[DFT (PBEsol)] In (indium) (No. 229): density of states within about 0.2 eV of the Fermi level = 0.465 states/eV per atom, mean Fermi velocity = 14.97 10⁵ m/s
[TPSS] AlYGe (No. 63) (remark: doubtful: it includes the strain energy of another functional's geometry): formation energy = -0.73 eV/atom
[GW (G₀W₀@PBE)] ordered Ga0.75Al0.25N (No. 156), +1% biaxial strain parallel to (10-10), zero out-of-plane strain: computed band gap = 3.38 eV [experiment: Ga0.75Al0.25N (alloy): optical gap = 4.2 eV (film, nanostructure, 10 K, approximate absorption edge, waveguide layer in GaN quantum dot heterostructure, photoluminescence excitation)]
[DFT (PBE)] beta′-AgMg, ε_[110] = -1.5%, uniaxial: density of states within about 0.2 eV of the Fermi level = 0.285 states/eV per atom, mean Fermi velocity = 12.65 10⁵ m/s, energy relative to the unstrained cell = 1.195 meV/atom, uniaxial stress, positive in tension = -1.319 GPa
[revTPSS] As4P3Br3, two-dimensional structure (remark: doubtful): electron affinity = 4.51 eV
[DFT (PBEsol)] NiPdCo2 (No. 65): volume = 11.6 Å³/atom
[DFT (PBEsol)] Si4Ge3C (No. 215), (111) plane strained biaxially by +1%: volume = 18.2 Å³/atom
[DFT (PBE)] Ta2HfN3 (No. 164): formation energy = -1.16 eV/atom
[DFT (PBEsol)] TaFeSr2O6 (No. 123): volume = 12.3 Å³/atom [experiment: TaFeSr2O6 (P21/c): volume = 12.57 Å³/atom (diffraction)]
[PET-MAD-S 1.6 (machine-learned potential)] SnInAg2 (No. 187) (remark: without LO-TO splitting): highest zone-center phonon = 138 cm-1
[PET-OMat-S (machine-learned potential)] Co5Pd3 (C2/m), -3% uniaxial strain along [010]: volume = 12.6 Å³/atom
[DFT (PBEsol)] NiFeB2 (No. 38): density of states within about 0.2 eV of the Fermi level = 0.456 states/eV per atom, mean Fermi velocity = 3.009 10⁵ m/s, spin polarisation near the Fermi level = 5.85 %, largest spin moment on one atom = 0.946 μB
[GFN1-xTB (tight binding)] 2H-tungsten disulfide, ε_[11-20] = -0.75%, uniaxial (remark: doubtful: it relaxed to a cell whose proportions differ from the given one's by over 8%): computed smallest direct gap = 2.195 eV [experiment: unstrained WS2 (P63/mmc): smallest direct gap = 1.97 eV (spectroscopic ellipsometry)]
[HSE06@PBE] AgNaCl2 (No. 160): computed band gap = 3.54 eV
[PBE+D4] InAlSb2 (P-4m2), +0.8% uniaxial strain along [001]: electron effective mass = 0.04 m_e
[GLLB-SC] ordered Mg0.5Cd0.5S (No. 166), ε_[11-20] = -1.6%, uniaxial (remark: doubtful): electron effective mass = 0.33 m_e